yttrium selenide YSe2 (space group P4/nmm) by r2SCAN -> volume 22.9 Å³ per atom
YSe (space group P63/mmc) by r2SCAN -> volume 24.3 Å³ per atom [observed: YSe (Fm-3m): volume = 23.76 Å³/atom (diffraction)]
NaTa(BO3)2 (space group R-3) by r2SCAN -> volume 10.9 Å³ per atom
calcium aluminum antimonide Ca5Al2Sb6 (space group Pbam) by r2SCAN -> volume 29.4 Å³ per atom
silver zinc tin sulfide Ag2ZnSnS4 (space group I-4) by r2SCAN -> volume 23.0 Å³ per atom
CaZn(SCN)4 (space group C2) by r2SCAN -> volume 20.0 Å³ per atom
intermetallic Ti2AuBe2 (space group P4/mbm) by r2SCAN -> volume 13.2 Å³ per atom
BiPt2Te3 (space group P3m1) by r2SCAN -> volume 26.0 Å³ per atom
Li2GeS3 (space group C2/m) by r2SCAN -> volume 16.6 Å³ per atom
Mg4B6O13 (space group I-43m) by r2SCAN -> volume 9.1 Å³ per atom
ZrTa2Tc2Ru (space group Cmmm) by r2SCAN -> volume 16.4 Å³ per atom
intermetallic MgPtHg8 (space group P4/mmm), treated as non-magnetic by r2SCAN -> volume 22.7 Å³ per atom
Ba2LaN2Cl (space group P-3m1) by r2SCAN+rVV10 -> volume 23.7 Å³ per atom
PbZrCl2 (space group P-6m2) by r2SCAN+rVV10 -> volume 26.3 Å³ per atom
magnesium palladium arsenide MgPdAs (space group I4/mmm) by r2SCAN -> volume 17.6 Å³ per atom
YCoBC (space group P4/nmm) by r2SCAN -> volume 12.1 Å³ per atom
zirconium tantalum carbide Zr2TaC3 (space group P-3m1) by r2SCAN -> volume 12.3 Å³ per atom
ZnGaTeCl3 (space group C2/m) by optB86b-vdW -> volume 28.0 Å³ per atom
zirconium telluride ZrTe5 (space group Cmcm) by r2SCAN+D4 -> volume 34.4 Å³ per atom
PbGeClF3 (space group P3m1) by r2SCAN+rVV10 -> volume 18.7 Å³ per atom
intermetallic LuPt2 (space group Fd-3m) by r2SCAN -> volume 18.1 Å³ per atom
calcium lanthanum nickel nitride CaLaNiN (space group Cmcm) by r2SCAN -> volume 19.7 Å³ per atom
sodium gold hydride NaAuH3 (space group C2/m) by r2SCAN -> volume 11.5 Å³ per atom
pyrochlore Y2Ge2O7 by r2SCAN -> volume 11.1 Å³ per atom [observed: Y2Ge2O7 (P43212): volume = 13.01 Å³/atom (295 K, diffraction)]
platinum zinc silicide PtZnSi (space group Pnma) by r2SCAN -> volume 14.8 Å³ per atom
BaTm2Se4 (space group Pnma) by r2SCAN+rVV10 -> volume 27.7 Å³ per atom [observed: volume = 27.75 Å³/atom (110 K, diffraction)]
intermetallic LiNi2Ga3 (space group P-3m1) by r2SCAN -> volume 12.2 Å³ per atom
Cs2SbBr4 (space group I4/mmm) by r2SCAN+rVV10 -> volume 42.2 Å³ per atom
alpha-NaAlO2 by r2SCAN+rVV10 -> volume 9.3 Å³ per atom
ThPS (space group Imma) by r2SCAN -> volume 21.6 Å³ per atom
SrPdAsP (space group Amm2) by r2SCAN -> volume 23.0 Å³ per atom
barium aluminum telluride Ba3Al2Te6 (space group C2/c) by r2SCAN+rVV10 -> volume 36.9 Å³ per atom